Compound  Space group  System  Theory  Remark  Result  experiment
Nb$_2$CN  C2/m  [100] axis strained uniaxially by +4.5%  r²SCAN  -  maximum first-shell bond length around nitrogen 2.467 angstrom; average lateral strain -0.939 %  -
L12 LaPd3  Pm-3m  -  SCAN  -  volume per atom 18.5 Å3/atom  volume 18.89 Å³/atom (diffraction)
ordered Sn$_{0.125}$Si$_{0.875}$  P$\bar{4}$3m  -  r²SCANh  -  calculated smallest direct gap 0.807 eV  -
CoAl$_2$  P$\bar{3}$m1  ferromagnetic  r²SCAN  doubtful  volume per atom 13.4 Å3/atom  -
In2GaAlO6  P-6m2  -3% biaxial strain in the (0001) plane  DFT-LDA  -  calculated smallest direct gap 2.497 eV  -
Mn$_2$Co$_5$Ni  P4/mmm  -  PET-OMat-S (machine-learned potential)  -  elastic stiffness c44 153.0 GPa; Voigt-Reuss-Hill Poisson ratio ν$_{VRH}$ 0.151; polycrystalline longitudinal sound velocity 5.349 km/s; v$_t$ (polycrystal) 3.431 km/s; elastic Debye temperature θ$_D$ 507.4 K  -
YTaO$_4$  P$\bar{4}$m2  P = 1.5 GPa  PET-OMat-S (machine-learned potential)  -  volume per atom 11.6 Å3/atom  YTaO4 (P2/c) at ambient pressure: volume 12.22 Å³/atom (diffraction)
HgZnSeTe  R3m  [0001] axis strained uniaxially by -2%  GGA-PBE  -  lattice parameter along the a axis 4.428 angstrom; c-axis lattice parameter 21.03 angstrom; theoretical density 6.591 g/cm3; average nearest-neighbour interatomic distance 2.578 angstrom; shortest center-to-vertex distance in the Hg coordination polyhedron 2.714 angstrom; maximum first-shell bond length around mercury 2.826 angstrom  -
wurtzite InP  -  -  SevenNet-l3i5 (machine-learned potential)  without LO-TO splitting  highest phonon wavenumber at q = 0 (without LO–TO splitting) 332 cm⁻¹  InP (zinc blende (B3), F-43m): highest zone-centre phonon 306.9 cm⁻¹ (confocal micro-Raman)
LuAgNF  R3m  -  PBE+D3(BJ)  without LO-TO splitting  highest phonon wavenumber at q = 0 (without LO–TO splitting) 486 cm⁻¹  -
ZrO$_2$  Pca2$_1$  -3.6% (100) biaxial strain, out-of-plane dimension fixed  GGA-PBE  -  average nearest-neighbour interatomic distance 2.043 angstrom; shortest center-to-vertex distance in the Zr coordination polyhedron 2.010 angstrom; maximum first-shell bond length around zirconium 2.203 angstrom  -
RuH$_3$  R$\bar{3}$c  P = 4 GPa  GGA-PBE  -  lattice parameter along the a axis 4.349 angstrom; c-axis lattice parameter 9.054 angstrom; theoretical density 6.992 g/cm3; average nearest-neighbour interatomic distance 1.743 angstrom; shortest center-to-vertex distance in the Ru coordination polyhedron 1.743 angstrom; maximum first-shell bond length around ruthenium 1.743 angstrom  -
ordered Si$_{0.5}$Ge$_{0.5}$  P1  P = 5 GPa  GGA-PBE  -  volume per atom 18.6 Å3/atom  -
Ga$_3$BAs$_4$  P$\bar{4}$3m  -  PBEsol+D3  -  bulk modulus B$_0$ 82 GPa  -
ordered Sc$_{0.5}$In$_{0.5}$N  R$\bar{3}$m  [0001] axis strained uniaxially by -4.5%  HSE03  doubtful: it includes the strain energy of another functional's geometry  E(ε) − E(0) 31.76 meV/atom  -
YGa$_2$BN$_4$  P3m1  -  PET-MAD-S 1.6 (machine-learned potential)  without LO-TO splitting  highest phonon wavenumber at q = 0 (without LO–TO splitting) 1172 cm⁻¹  -